Calculated properties

HISS gives Mn3FeCo2Ni6 [Pmm2] (+2% biaxial strain in the (001) plane, other dimensions held) a density of states within about 0.4 eV of the Fermi level of 0.408 states/eV per atom, a spin polarisation near the Fermi level of -56.01 % and a largest spin moment on one atom of 3.955 μB.

TM predicts that Ni8AuCuSn2 [P3m1] has a density of states within about 0.4 eV of the Fermi level of 0.992 states/eV per atom.

MN15-L gives tetragonal Al$_{3}$Mn [P4$_{2}$/mnm] ((001)-plane biaxial strain: +1.6%, cell clamped out of plane) a density of states within about 0.4 eV of the Fermi level of 0.493 states/eV per atom, a spin polarisation near the Fermi level of -47.79 % and a largest spin moment on one atom of 2.553 μB.

DFT (r2SCAN) predicts that triclinic AsSc$_{4}$Se$_{3}$Te [P1] (atomic ordering with P1 symmetry) has a density of states within about 0.4 eV of the Fermi level of 0.352 states/eV per atom and an energy relative to the Cm order of -6.290 meV/atom.

rMS-RPBEl gives tetragonal Ag$_{2}$AuPdSn$_{2}$ [P4/nmm] a density of states within about 0.4 eV of the Fermi level of 0.323 states/eV per atom.

DFT (r2SCAN) gives HfTiIr4Zn2 [I-4m2] a density of states within about 0.4 eV of the Fermi level of 0.373 states/eV per atom and an energy relative to the P4/mmm order with 100% unlike pairs of 86.90 meV/atom.

HISS predicts that VMoNi4 [Pmmn] has a density of states within about 0.4 eV of the Fermi level of 0.486 states/eV per atom.

DFT-PBEsol gives Sr2Ni4Mg3Zn3 [Cmmm] a density of states within about 0.4 eV of the Fermi level of 0.496 states/eV per atom.

DFT (r2SCAN) gives RuIn2 [P4/mmm] a density of states within about 0.4 eV of the Fermi level of 0.451 states/eV per atom, a shear modulus (Hill average) of 60.55 GPa, a Young's modulus (Hill average) of 154.7 GPa, a Poisson's ratio (Hill average) of 0.278, a longitudinal speed of sound in a polycrystal of 4.759 km/s and a transverse speed of sound in a polycrystal of 2.640 km/s.

DFT-PBEsol predicts that tetragonal AuCuRu$_{4}$Sc$_{6}$ [I4/mmm] (under +4.5% shear between [100] and [001]) has a density of states within about 0.4 eV of the Fermi level of 0.492 states/eV per atom, an energy relative to the unstrained cell of 5.891 meV/atom and a shear stress of 2.515 GPa.

r2SCAN-L gives trigonal S$_{4}$SeSn$_{4}$Te$_{3}$ [P3m1] ((0001) in-plane biaxial strain of -1%) a density of states within about 0.4 eV of the Fermi level of 0.276 states/eV per atom.

DFT-PBEsol predicts that TiCrB4 [P6/mmm] has a density of states within about 0.4 eV of the Fermi level of 0.499 states/eV per atom.

DFT-PBEsol gives monoclinic Pt$_{3}$SnTe$_{8}$ [P2/m] a density of states within about 0.4 eV of the Fermi level of 0.382 states/eV per atom and an energy relative to the P-3m1 order of 7.201 meV/atom.

r2SCAN-L predicts that trigonal OTi$_{6}$ [P$\bar{3}$1c] ((0001) in-plane biaxial strain of -1%) has a density of states within about 0.4 eV of the Fermi level of 0.807 states/eV per atom.

HISS predicts that cubic Ga$_{3}$U [Pm$\bar{3}$m] has a density of states within about 0.4 eV of the Fermi level of 0.276 states/eV per atom and a largest spin moment on one atom of 2.407 μB. When Ga3U (Pm-3m) is measured, the ordered moment is 0.7 μB (for U).

SOGGA predicts that hexagonal CuNa$_{6}$S$_{4}$ [P6$_{3}$mc] has a density of states within about 0.4 eV of the Fermi level of 0.505 states/eV per atom, a spin polarisation near the Fermi level of -23.31 % and a largest spin moment on one atom of 0.315 μB.

AM05 gives orthorhombic Cu$_{2}$O$_{5}$Sr$_{2}$ [Pbam] (-3% strain along the [001] axis, no transverse cell relaxation) a density of states within about 0.4 eV of the Fermi level of 0.512 states/eV per atom.

r2SCAN+rVV10 predicts that trigonal Mo$_{3}$S$_{2}$Te$_{6}$Zr [P3m1] has a density of states within about 0.4 eV of the Fermi level of 0.340 states/eV per atom.

hybrid DFT (HSE06) gives cubic Cu$_{3}$LaO$_{4}$ [Pm$\bar{3}$n] (at a pressure of 4 GPa) a density of states within about 0.4 eV of the Fermi level of 0.302 states/eV per atom.

DFT-PBEsol gives LaWO4 [C2/c] (+2% biaxial strain in the (010) plane) a density of states within about 0.4 eV of the Fermi level of 0.466 states/eV per atom, an energy relative to the unstrained cell of 7.050 meV/atom and a mean in-plane stress, positive in tension of 4.173 GPa.

EV93 predicts that orthorhombic CoRh$_{2}$Se$_{2}$Te$_{2}$ [Imma] (remark: doubtful: the average over energy may be far from the value at the Fermi level itself, and can even change the other way) has a density of states within about 0.4 eV of the Fermi level of 0.633 states/eV per atom.

DFT-PBEsol predicts that monoclinic AgAu$_{3}$Cu$_{10}$Mg$_{2}$ [Cm] has a density of states within about 0.4 eV of the Fermi level of 0.331 states/eV per atom.

SOGGA predicts that orthorhombic Al$_{2}$Cr [Pnma] ((010)-layered antiferromagnetic order) has a density of states within about 0.4 eV of the Fermi level of 0.655 states/eV per atom, a largest spin moment on one atom of 1.719 μB and an energy relative to the ferromagnetic start of 22.61 meV per Cr atom.

DFT (r2SCAN) predicts that tetragonal FeNi$_{12}$Pt$_{3}$ [P4/mmm] (at a pressure of 6 GPa) has a density of states within about 0.4 eV of the Fermi level of 1.004 states/eV per atom, a spin polarisation near the Fermi level of -67.70 % and a largest spin moment on one atom of 3.107 μB.